Mg2In5Bi (space group Pbam, no. 55) by DFT (r2SCAN) -> density of states within about 0.4 eV of the Fermi level 0.408 states/eV per atom
Ni3AuSn6 (space group R-3m), (11-20) surface, 6.4 Å film by hybrid DFT (HSE06) -> computed band gap 0.0 eV
Sr2NiCu3Si2 (11-20) (space group P3m1, no. 156), 6.1 Å thick film by hybrid DFT (HSE06) (remark: doubtful: it includes the strain energy of another functional's geometry) -> surface energy 1.1 J/m²
YCu3Ga2 (space group P6/mmm), Zn substituting for Ga, 1 in 12 by hybrid DFT (HSE06) -> substitution energy 0.3 eV
paramelaconite (Cu4O3), As incorporated on the O sublattice (As_O) (site 1 of 2), 1 out of 12 by DFT (r2SCAN) -> substitution energy 4.0 eV
Ba2AgIn2 (space group C2/m, no. 12) by hybrid DFT (HSE06) -> computed band gap 0.0 eV
Ba3SrZn8Al2Sn6 (space group Fmm2) by hybrid DFT (HSE06) -> computed band gap 0.0 eV
Ti2ZnAl3 (space group P6_3/mmc, no. 194), neutral Zn-on-Ti antisite defect (Zn_Ti), supercell of 36 atoms by DFT (r2SCAN) -> mean outward shift of the defect site's first shell of neighbours 0.030 Å, largest shift of a host atom 0.075 Å
Sc2InS (space group R-3m, no. 166), Se incorporated on the S sublattice (Se_S), 1 out of 7 by DFT (r2SCAN) -> density of states within about 0.4 eV of the Fermi level 0.472 states/eV per atom
FeAsO4 (space group Pmn2_1, no. 31) by DFT (r2SCAN) (remark: not the ground state) -> formation energy -1.4 eV per atom [experiment: FeAsO4 (P21/c): formation enthalpy = -899 kJ/mol (298.15 K, calorimetry)]
Ni2PtF8 (space group C2/m), (001) surface, 4.2 Å film by DFT (PBEsol) (remark: not the ground state) -> electron affinity 5.9 eV
V3Al2C (space group P4_132, no. 213), Cd incorporated on the Al sublattice (Cd_Al), 1 out of 8 by DFT (LDA) (remark: doubtful: it includes the strain energy of another functional's geometry) -> substitution energy 1.2 eV